| formula | symmetry | system | observed | theory | theoretical electronic band gap [eV] |
|---|---|---|---|---|---|
| Co1 Ga1 | - | slab model of the (110) surface, roughly 12 Å in thickness, outermost Ga sites occupied by Hf | - | revPBE | 0.00 |
| ordered Hf0.25Ti0.75O2 | C222, #21 | - | - | HSE | 3.77 |
| Al1 N5 Sc3 Y1 | Cm, #8 | - | - | LDA | 0.00 |
| Bi2 In2 Ni3 | C2/m, #12 | (010)-oriented surface, t_film = 10.4 Å | - | GGA-PBE | 0.00 |
| In3AlP3Sb | Cm | - | - | AM05 | 0.00 |
| Cu1 Ta1 | R-3m, #166 | (11-20)-oriented surface, t_film = 5.5 Å | - | WC | 0.00 |
| CsCl-type LiPb | - | (110)-oriented surface, t_film = 7.6 Å | - | r²SCAN | 0.00 |
| Bi1 Sb1 Se2 Te1 | R3m, #160 | - | Bi1 Sb1 Se2 Te1 (tetradymite solid solution, R-3m): band gap 0.3 eV (77 K, scanning tunneling spectroscopy) | LDA | 0.46 |